Computed values

DFT (r2SCAN) predicts that the silver mercury gallium sulfide AgHg2GaS4 (Pmn2_1, orthorhombic) has a density of 6.171 g/cm³, a mean distance to the nearest neighbour of 2.388 Å, a lattice constant a of 8.171 Å, a lattice constant b of 6.970 Å, a lattice constant c of 6.681 Å and a mean distance from the Hg site to its 4 nearest neighbours of 2.570 Å.

As measured, WSi2 (I4/mmm) has a volume of 13.48 Å³/atom (diffraction). DFT (PBE) predicts that hexagonal WSi2 has a volume of 13.6 Å³ per atom.